PET-OMat-S (machine-learned potential) gives Cu2SiSTe2 [No. 107] a cell volume per atom of 21.2 Å^3/atom.
PBEsol gives Al4C2SSe [No. 82] a minimum optical phonon frequency ω_min at the Γ point (imaginary modes negative) of 156.7 cm^-1.
PBEsol gives cubic lead(II) titanate a cell volume per atom of 12.1 Å^3/atom. Measurements on PbTiO3 (P4mm) find a volume of 12.63 Å³/atom (diffraction).
r2SCAN gives scandium disilicide (ScSi2) [No. 63] (keeping the ScGe2 lattice) an average nearest-neighbor distance of 2.644 Å and a mean Si-site bond distance (CN = 8) of 2.789 Å.
HSE06 predicts that Zn2Hg2SSe3 [No. 156] (+2.4% (0001) biaxial strain, out-of-plane dimension fixed) has a computed bandgap energy of 0.73 eV.
MACE-MPA-0 (machine-learned potential) gives TiNiGe [No. 129] a cell volume per atom of 14.2 Å^3/atom.
HISS gives Ni5IrGe3 [No. 38] a N(E) within ~0.2 eV of E_F of 0.173 states/eV per atom.
HSE06+D3(BJ) predicts that copper gallium ditelluride (CuGaTe2) [No. 6] (under biaxial strain of -0.8% in the (001) plane) (remark: doubtful) has a computed bandgap energy of 0.41 eV. In the lab, unstrained CuGaTe2 (chalcopyrite, I-42d) shows a band gap of 1.23 eV.
HSE06 gives Ga2Al5P7 [R3m] (-2% uniaxial strain along [11-20]) a computed smallest valence-to-conduction band gap at the same k-point of 3.009 eV, an energy difference ΔE with respect to the unstrained lattice of 3.859 meV per atom and a uniaxial stress (tension positive) of -2.818 GPa.
r²SCAN+rVV10 gives MoVPt2Se8 [P2] (remark: doubtful) a cell volume per atom of 21.6 Å^3/atom.
PBEsol gives Si2CO6 [No. 5] (under biaxial strain of +0.5% in the (001) plane) a total (electronic + ionic) dielectric constant of 5.6.
r²SCAN+rVV10 predicts that Sc4CoAg2Ga [No. 166] has a N(E) within ~0.2 eV of E_F of 0.624 states/eV per atom.
vdW-DF2 predicts that Zr2SSe3 [No. 2] has a directionally averaged hole effective mass (harmonic mean) of 0.292 m_0.
BEEF-vdW predicts that fluorite-type platinum dialuminide [No. 225] has a N(E) within ~0.2 eV of E_F of 0.399 states/eV per atom and a mean Fermi speed of 9.968 10⁵ m/s.
r2SCAN gives gadolinium copper oxide (Gd2CuO4) [No. 139] a heat of formation of -2.87 eV/atom.
evGW0@r²SCAN predicts that C10H6B2F4N4 [C2/m] (at 2 GPa) has a computed smallest valence-to-conduction band gap at the same k-point of 6.794 eV.